Experiment gives unstrained MgSiP2 (I-42d) a volume of 20.65 Å³/atom (diffraction). chalcopyrite magnesium silicon diphosphide (ε_[001] = -2.25%, uniaxial) was studied in PET-MAD-S 1.6 (machine-learned potential), where its cell volume per atom equals 20.8 Å3/atom.

Sc3NiCu2 in Cmmm (-1.5% equibiaxial strain in (001)) was studied in HSE06, where its cell volume per atom equals 16.5 Å3/atom.

Hf2AgCu in P4mm was studied in r²SCAN, where its cell volume per atom equals 18.0 Å3/atom.

Zr2Zn in C2/m was studied in GGA-PBEsol, where its cell volume per atom equals 19.7 Å3/atom.

MgY3N in Pm-3m was studied in r²SCAN, where its cell volume per atom equals 23.2 Å3/atom.

Within optB88-vdW, ordered YTe0.5S0.5 in R-3m is found to have a cell volume per atom of 25.0 Å3/atom.

Within r²SCAN, Sc4Ga3N7 in R-3m is found to have a cell volume per atom of 10.5 Å3/atom.

ordered Zn0.75Cd0.25S in Amm2 was studied in PBEsol+D3, where its cell volume per atom equals 21.4 Å3/atom.

K3AuO2 in Ibam was studied in HSE06, where its cell volume per atom equals 20.9 Å3/atom.

Within GGA-PBEsol, NbTa2C2 in R-3m is found to have a cell volume per atom of 12.6 Å3/atom.

Within PET-MAD-S 1.6 (machine-learned potential), ordered ZnTe0.5Se0.5 in P-4m2 is found to have a cell volume per atom of 25.6 Å3/atom.

In experiments on PbHfO3 (Pbam), the volume is 13.97 Å³/atom (diffraction). Within GGA-PBEsol, PbHfO3 in R3m is found to have a cell volume per atom of 14.1 Å3/atom.